Pd₂MnF₆ (space group C2/m); r2SCANh; average volume per atom 14 Å^3/atom
α-Ti₄Bi₂O₁₁; r2SCAN+rVV10; average volume per atom 12 Å^3/atom; vs lab value: volume = 12.19 Å³/atom (diffraction)